compound, space group, experiment, functional, remark, result
HgF, "I4/mmm, no. 139", "a = 3.673, c = 10.884 Å", optB86b-vdW, -, lattice constant a 3.704 Å; lattice constant c 10.973 Å
CoPS3, "C2/m, no. 12", "a = 5.897, b = 10.216, c = 6.664 Å (monoclinic layered, single crystal, 250 K, single-crystal neutron diffraction, on the paper's own axes)", BLYP, it relaxed far from the starting structure, lattice constant a 5.916 Å; lattice constant b 10.245 Å; lattice constant c 13.080 Å; cell angle β 100.82 degrees
K2CaC2O6, "R-3m, no. 166", "a = 5.382, c = 18.156 Å (diffraction)", revPBE, -, lattice constant a 5.505 Å; lattice constant c 19.372 Å
alpha-Ta2SrO6, -, "a = 11.013, b = 7.632, c = 5.621 Å (diffraction, on the paper's own axes)", HSEsol, -, lattice constant a 10.971 Å; lattice constant b 7.580 Å; lattice constant c 5.572 Å
NaCl-type AgF, -, a = 4.92 Å (cF8), PBE+D3, -, lattice constant a 4.960 Å
Ca4LaO10B3, "Cm, no. 8", "a = 8.168, b = 16.081, c = 3.63 Å (X-ray diffraction, on the paper's own axes)", MS2, -, lattice constant a 8.143 Å; lattice constant b 16.025 Å; lattice constant c 3.627 Å; cell angle β 101.48 degrees
hexagonal GaInO3, "P63/mmc, no. 194", "a = 3.31, c = 12.039 Å (database record of J. Inorg. Nucl. Chem. 30)", r2SCAN0, -, lattice constant a 3.294 Å; lattice constant c 11.957 Å
CuYb2BaO5, "Pnma, no. 62", "a = 12.065, b = 5.615, c = 7.057 Å (diffraction, on the paper's own axes)", r2SCANh, -, lattice constant a 12.009 Å; lattice constant b 5.592 Å; lattice constant c 7.055 Å
scheelite-type MoCaO4, -, "a = 5.227, c = 11.434 Å (scheelite, 303 K, X-ray powder diffraction)", rev-vdW-DF2, -, lattice constant a 5.230 Å; lattice constant c 11.395 Å
Lu7CsS11, "Cmce, no. 64", "a = 15.228, b = 13.357, c = 18.777 Å (293 K, diffraction, on the paper's own axes)", LDA, -, lattice constant a 14.872 Å; lattice constant b 13.066 Å; lattice constant c 18.392 Å
C15 Ir2Nd, -, a = 7.605 Å (diffraction), vdW-DF-cx, -, lattice constant a 7.608 Å
A15 AlNb3, "Pm-3n, no. 223", a = 5.183 Å (Cr3Si type), r2SCAN+D4, -, lattice constant a 5.174 Å
Ca10Ge16B6O51, "Pba2, no. 32", -, PBEsol, -, lattice constant a 15.095 Å; lattice constant b 26.340 Å; lattice constant c 4.728 Å
D024 Ni3Ti, -, "a = 5.103, c = 8.272 Å (D0_24)", B3LYP, -, lattice constant a 5.100 Å; lattice constant c 8.349 Å
SrN2O6, "Pa-3, no. 205", "a = 7.83 Å (G2_1 type, cubic)", SCAN, -, lattice constant a 7.721 Å
BaLiB9O15, "R-3c, no. 167", "a = 10.964, c = 17.033 Å (293 K, diffraction)", rev-vdW-DF2, -, lattice constant a 11.019 Å; lattice constant c 17.139 Å
NaCl-type LaSb, -, a = 6.49 Å (rock salt), PBE0, -, lattice constant a 6.537 Å
chalcopyrite SnZnP2, "I-42d, no. 122", "a = 5.65, c = 11.3 Å", BLYP, -, lattice constant a 5.815 Å; lattice constant c 11.657 Å
Ni, -, a = 3.52 Å, r²SCAN, -, lattice constant a 3.477 Å
Ni2HfGa, Fm-3m, a = 6.045 Å (diffraction), LDA, -, lattice constant a 5.939 Å
HoN, Fm-3m, a = 4.87 Å, rev-vdW-DF2, -, lattice constant a 4.849 Å
bcc Cs, -, a = 6.05 Å (50 K), rVV10, -, lattice constant a 5.853 Å
GdSi, Pnma, "a = 7.973, b = 3.858, c = 5.753 Å (diffraction, on the paper's own axes)", revPBE+D3, -, lattice constant a 7.879 Å; lattice constant b 3.791 Å; lattice constant c 5.655 Å
Ba2ZrS4, I4/mmm, "a = 4.854, c = 15.911 Å (single crystal, 100 K, single-crystal X-ray diffraction)", r2SCAN-L, -, lattice constant a 4.971 Å; lattice constant c 15.764 Å